DFT results

Within PBE, Ca₂HfZrS₆ (R3) (at 2 gigapascals) is found to have a calculated band-gap energy of 1.57 eV.

Within PBE0@PBE, anatase-type SnO₂ is found to have a calculated band-gap energy of 4.23 eV. In experiments on SnO2 (rutile, P42/mnm), the band gap is 3.5 eV.

RhCu₃ (Cmme) was studied in PBE, where its calculated band-gap energy equals 0.00 eV.

Within PBEsol, SiSn (P3m1) (+3% biaxial strain parallel to (0001), zero out-of-plane strain) is found to have a calculated band-gap energy of 0.00 eV.

Within PBEsol, Ti₂CSi (R3̄m) (-0.75% (101̄0) biaxial strain) is found to have a calculated band-gap energy of 0.00 eV.

Within PW91, ferroelectric LiTaO₃ is found to have a calculated band-gap energy of 3.76 eV. Experiment gives it a band gap of 4.7 eV.

wurtzite SiGe (P6₃mc) was studied in HSE06, where its calculated band-gap energy equals 1.00 eV. In experiments on Si0.5Ge0.5 (alloy, amorphous), the optical gap is 1.45 eV (film, hydrogenated a-Si,Ge:H, about 50 at.% Ge, glow discharge, Tauc plot).

Within PBEsol+SOC, Ba₃LaSi₈ (Cmmm) is found to have a calculated band-gap energy of 0.00 eV.

Mg₄TeSe₃ (R3m) (-3% (0001) biaxial strain) was studied in HSE06, where its calculated band-gap energy equals 2.19 eV.

SrCd2As2 (P-3m1) (+3% uniaxial strain along [1-100]) was studied in optB88-vdW, where its calculated band-gap energy equals 0.00 eV.

Pb₂SSe (R3̄m) (at 2 gigapascals) was studied in PBE+SOC (remark: doubtful: the gap is so narrow that the bands may be crossed or inverted), where its calculated band-gap energy equals 0.03 eV. Measurements on PbS0.5Se0.5 (alloy, Fm-3m) at ambient pressure find a band gap of 0.33 eV (300 K).

Within GW (G0W0 from PBE), C40 CrSi₂ is found to have a calculated band-gap energy of 0.45 eV. Experiment gives CrSi2 (P6422) a band gap of 0.35 eV.